With DFT-PBEsol, we obtain for 2H-BaMnO3 [P63/mmc] (+2% biaxial strain in the (10-10) plane, other dimensions held) (remark: not the ground state) a largest spin moment on one atom of 2.721 μB, an energy relative to the unstrained cell of 7.385 meV/atom and a mean in-plane stress, positive in tension of 4.548 GPa. Measurements on unstrained BaMnO3 (P63/mmc) find an ordered moment of 1.31 μB (for Mn, 1.7 K, neutron powder diffraction).

Calculations on CoNi2As3 [Cmc21] with DFT-PBE yield a largest spin moment on one atom of 0.000 μB.

With vdW-DF, we obtain for NiO [R-3m] a largest spin moment on one atom of 1.319 μB. As measured, it has an ordered moment of 2 μB (rhombohedral, for Ni, neutron diffraction).

Calculations on SrCaTiMnO6 [Pmmm] (biaxial ε∥ = -0.75%, (001) plane) with RPBE yield a largest spin moment on one atom of 2.588 μB.

Calculations on RbK5NiBi5 [Pmmn] with DFT-PBE yield a largest spin moment on one atom of 0.000 μB.

With PBE+U, we obtain for Rb2FeCoF6 [Fm-3m] a largest spin moment on one atom of 4.250 μB.

With DFT-PBEsol, we obtain for NdOI [P4/nmm] a largest spin moment on one atom of 2.867 μB.

Calculations on Ba3SrV4O12 [Pmmm] with DFT-r2SCAN yield a largest spin moment on one atom of 1.130 μB.

With DFT-PBE, we obtain for Mn2CoNi [Pmmm] (biaxial ε∥ = +1.2%, (010) plane) a largest spin moment on one atom of 2.648 μB, an energy relative to the unstrained cell of 1.158 meV/atom and a mean in-plane stress, positive in tension of 2.260 GPa.

Calculations on NiHgF3 [Pm-3m] (↑↓↑↓ spin stacking of (111) planes) with DFT-HSE06 yield a largest spin moment on one atom of 1.763 μB.

Calculations on NiCrO4 [Cmcm] with PBE0 yield a largest spin moment on one atom of 1.607 μB.

Calculations on MnWO4 [P2/c] (↑↓↑↓ spin stacking of (100) planes) with DFT-PBEsol yield a largest spin moment on one atom of 4.230 μB and an energy relative to the ferromagnetic start of -59.73 meV per Mn atom. Experiment gives MnWO4 (P2/c) an ordered moment of 4.6 μB (for Mn, at a low temperature, by neutron powder diffraction, on a polycrystal).

With DFT-PBE, we obtain for Ca2Co3P4 [I4/mmm] a largest spin moment on one atom of 0.000 μB.

Calculations on NaMnH3 [Pm-3m] with DFT-r2SCAN (remark: not the ground state) yield a largest spin moment on one atom of 4.073 μB.

With PW91, we obtain for CaF2-type CrO2 a largest spin moment on one atom of 2.110 μB.

With DFT-PBE, we obtain for MgMn3Te4 [P-4m2] a largest spin moment on one atom of 3.956 μB.

With revPBE, we obtain for Sr2AuCrO4 [P4/mmm] (remark: not the ground state) a largest spin moment on one atom of 2.861 μB.

With PBE0, we obtain for ScAu2FeO4 [C2/m] (under biaxial strain of +1% in the (001) plane, other dimensions fixed) a largest spin moment on one atom of 4.209 μB.

Calculations on Sr2HfMnO6 [P4/mmm] with DFT-PBEsol (remark: not the ground state) yield a largest spin moment on one atom of 2.679 μB.

With DFT-HSE06, we obtain for CoNi2WO6 [R3] a largest spin moment on one atom of 2.669 μB.

Calculations on Na2MnCoO3 [P2_12_12_1] with DFT-r2SCAN yield a largest spin moment on one atom of 4.330 μB.

With DFT-PBEsol, we obtain for ScBi2FeO6 [R3] (remark: not the ground state) a largest spin moment on one atom of 3.682 μB.

With DFT-PBEsol, we obtain for a two-dimensional (2D) nanosheet of Ge2MoCrTe6 (strained +1% along both in-plane axes) a largest spin moment on one atom of 3.255 μB.

With DFT-PBE, we obtain for FeI3O9 [P63] (remark: not the ground state) a largest spin moment on one atom of 3.971 μB. Experiment gives it an ordered moment of 4.08 μB (for Fe, 1.6 K, neutron powder diffraction).

With DFT-PBE, we obtain for Nb5CrSn5 [Immm] a largest spin moment on one atom of 2.960 μB.

Calculations on Sr3Zr2RuO9 [P4/mmm] with DFT-HSE06 yield a largest spin moment on one atom of 1.659 μB.

Calculations on ScLaBiFeO6 [R3] (+1.5% uniaxial strain parallel to [0001]) with DFT-PBEsol (remark: not the ground state) yield a largest spin moment on one atom of 3.665 μB, an energy relative to the unstrained cell of 0.888 meV/atom and a uniaxial stress, positive in tension of 1.505 GPa.

With DFT-PBE, we obtain for MnNi2TiO6 [R3] a largest spin moment on one atom of 2.123 μB.

Calculations on CoAgCu6 [P4/mmm] with optB88-vdW yield a largest spin moment on one atom of 1.228 μB.

With DFT-r2SCAN, we obtain for a two-dimensional (2D) nanosheet of Cu2ReBr6 a largest spin moment on one atom of 2.211 μB.

Calculations on La2TiGaO6 [P4/mmm] (P = 15 GPa) with DFT-PBEsol yield a largest spin moment on one atom of 0.282 μB.

Calculations on ScCrMn [Amm2] with DFT-PBE yield a largest spin moment on one atom of 0.010 μB.